r2SCAN+U predicts that AgV(SO₄)₂ (R-3) has a volume per atom of 11.8 Å3/atom.

r²SCAN gives Ba₃Ti₃O₆(BO₃)₂ (P-62m) a volume per atom of 12.8 Å3/atom. When Ba3Ti3O6(BO3)2 (P-62m) is measured, the volume is 13.03 Å³/atom (diffraction).

r²SCAN predicts that Sr₂P₇Br (P2₁3) has a volume per atom of 24.2 Å3/atom.

r²SCAN gives Y2In (P63/mmc) a volume per atom of 28.4 Å3/atom. Experimentally, Y2In (P63/mmc) has a volume of 28.26 Å³/atom (diffraction).